Computed values

crystal  symmetry  system  functional  remark  mean atomic volume [Å³ per atom]  expt.
lawsonite (CaAl2Si2O7(OH)2·H2O)  No. 63  -  revTPSS  -  9  volume = 8.90 Å³/atom (diffraction)
GaF3  R-3c  -  revPBE+D3  -  12  volume = 11.77 Å³/atom (293 K, diffraction)
monoclinic CsInTe2  No. 15  -  PBE  -  46  volume = 42.56 Å³/atom (293 K, diffraction)
Er3Al5O12 garnet  -  -  HSE06+D3  -  10  volume = 10.78 Å³/atom (293 K, diffraction)
cubic BaF2  Fm-3m  -  SCAN  -  20  volume = 19.86 Å³/atom (diffraction)
orthorhombic KVO3  No. 57  -  BLYP  -  18  volume = 15.87 Å³/atom (diffraction)
CsCl-type ScIr  -  -  PBE+D3  -  16  volume = 16.48 Å³/atom (diffraction)
antifluorite Li2Te  -  -  r2SCAN0  -  23  volume = 22.93 Å³/atom (diffraction)
fluorite-type TbO2  -  4f electrons in the valence  PBE0  -  12  volume = 11.81 Å³/atom (diffraction)
monoclinic Ba3V4O13  No. 15  -  r2SCAN  -  17  volume = 16.68 Å³/atom (diffraction)
orthorhombic Cs3Cu2I5  No. 62  -  PBE+D3  -  42  volume = 42.57 Å³/atom (diffraction)
Bi3O4Cl  C2/c  -  revPBE+D3  -  18  volume = 18.66 Å³/atom (293 K, diffraction)
monoclinic TiS3  No. 11  -  MS2  -  19  volume = 18.12 Å³/atom (293 K, diffraction)
PtHg  P4/mmm  -  revTPSS  -  17  volume = 16.88 Å³/atom (diffraction)
andradite (Ca3Fe2Si3O12)  -  -  PBE0  -  11  volume = 10.96 Å³/atom (diffraction)
ZrNiSn half-Heusler  -  -  optB88-vdW  -  19  volume = 18.91 Å³/atom (diffraction)
La2O2Te  I4/mmm  -  vdW-DF-cx  -  22  volume = 22.13 Å³/atom (diffraction)
ZnBr2  I41/acd  -  revPBE  it relaxed far from the starting structure  43  volume = 29.42 Å³/atom (diffraction)
rock-salt MgS  Fm-3m  -  PBE  -  18  volume = 17.61 Å³/atom (diffraction)
rock-salt HfN  No. 225  -  revPBE+D3  -  11  volume = 11.53 Å³/atom (diffraction)
Pd2Al  Pnma  -  PET-OMat (a learned potential that was trained on PBE), at its own relaxed structure and not DFT's  -  15  -
rock-salt CrN  -  -  r2SCAN  -  9  volume = 8.92 Å³/atom (diffraction)
rock-salt RbBr  Fm-3m  -  PBEsol  -  40  volume = 40.65 Å³/atom (diffraction)
Rh2O3  R-3c  -  rVV10  -  11  -
type-I clathrate Ba4Au3Ge20  -  -  PBE  -  24  volume = 23.32 Å³/atom (diffraction)
orthorhombic La2ZrS5  No. 62  -  r2SCAN+rVV10  -  22  volume = 21.71 Å³/atom (100 K, diffraction)
monoclinic MnB4  No. 14  -  B3LYP  -  7  MnB4 (C2/m): volume = 7.33 Å³/atom (diffraction)
CaCl2-type CaBr2  -  -  r2SCAN  -  33  volume = 32.74 Å³/atom (diffraction)
BaFe2Se3  Pnma  -  rVV10  -  25  volume = 24.50 Å³/atom (5 K, diffraction)
D024 ZrPd3  -  -  r2SCAN0  -  16  volume = 15.74 Å³/atom (diffraction)
orthorhombic SbSBr  No. 62  -  r2SCAN-L  -  28  volume = 26.01 Å³/atom (diffraction)
rhombohedral Sm  -  -  OFR2  -  33  volume = 33.12 Å³/atom (diffraction)